We ran r2SCAN+D3(BJ) on BiI₆Rh (C2) and found that its lowest ω_opt(Γ) (< 0 if imaginary) is 18.77 cm-1.
We ran vdW-DF-cx on Ru₂WZn (Fm3̄m) (remark: without LO-TO splitting) and found that its highest Γ-point phonon frequency is 247 cm-1.
When BeGeP₂ (I4̄2d) is calculated with GGA-PBEsol, the second-order elastic constant C44 is 79.38 GPa, the ω_max(Γ) of the simulation cell is 616.8 cm-1, the Poisson's ratio νH in the Hill approximation is 0.206, the speed of sound (longitudinal, polycrystalline) is 7.159 km s⁻¹, the shear sound speed (polycrystalline) is 4.358 km s⁻¹ and the Debye temperature from elastic constants is 554.6 K.
When Li₄PdYb (F4̄3m) is calculated with r²SCAN, the average volume per atom is 18 Å^3/atom.
When Ba2LuFeO6 (Fm-3m) is calculated with HSE (remark: not the ground state), the largest local magnetic moment (spin contribution) is 2.787 μ_B.
We ran GGA-PBEsol on N₂NbZr (P6̄) and found that its lowest ω_opt(Γ) (< 0 if imaginary) is 184.8 cm-1, its phonon resistivity ρph perpendicular to c at T = 300 K is 105.1 uOhm cm, its c-axis resistivity due to electron-phonon scattering at 300 K is 54.16 uOhm cm, its EPC constant λ is 0.470 and its mean free path of electrons at 300 K is 3.292 nm.
We ran GGA-PBEsol on Bi₅Ga₃In₂ (I4̄m2) and found that its heat of formation is 0.1 eV per atom.
We ran GGA-PBEsol on Br₄CsI₂KTe (I4̄m2) and found that its average volume per atom is 37 Å^3/atom.
Measurements on unstrained HfS2 (1T, CdI2-type, P-3m1) find a band gap of 1.99 eV (300 K, optical absorption). When CdI2-type HfS₂ (+1.5% shear deformation between [11̄00] and [112̄0]) is calculated with r2SCAN+D3(BJ), the computed bandgap is 1.3 eV.
We ran PET-OMat-S (machine-learned potential) on Ti6NbMoGe4 (C2/m) and found that its heat of formation is -0.5 eV per atom.
When CsKS (F4̄3m) is calculated with mBEEF, the heat of formation is -1.2 eV per atom.
When BSiPN4 (R3) is calculated with r²SCAN, the average volume per atom is 12 Å^3/atom.
We ran DFT-LDA on wurtzite InSb (ε_[0001] = +1.5%, uniaxial) and found that its ΔE vs. the undeformed cell is 1.583 meV/atom and its longitudinal stress in uniaxial tension (+) or compression (−) is 1.231 GPa.
When Hg₂SeTe₃Zn₂ (P3m1) (-2.4% biaxial strain parallel to (101̄0)) is calculated with GGA-PBEsol (remark: without LO-TO splitting), the highest Γ-point phonon frequency is 195 cm-1.
When AgMgY₂ (P4/mmm) is calculated with HSE, the heat of formation is -0.2 eV per atom.
We ran GGA-PBEsol on GeSi₃Ta₂ (Cm) and found that its bulk modulus K is 185 GPa.